Calculations on triclinic CoMn₂ReO₆ (P-1) with PBE+U yield a computed lowest unoccupied minus highest occupied band energy on the Brillouin-zone sampling grid (can exceed the band gap, 0 if smaller than 0.1 eV) of 0.00 eV.
When ScSb (Fm-3m) is measured, the volume is 24.87 Å³/atom (diffraction). With revTPSS, we obtain for rock-salt ScSb (Fm-3m) a volume of 24.9 Å^3/atom.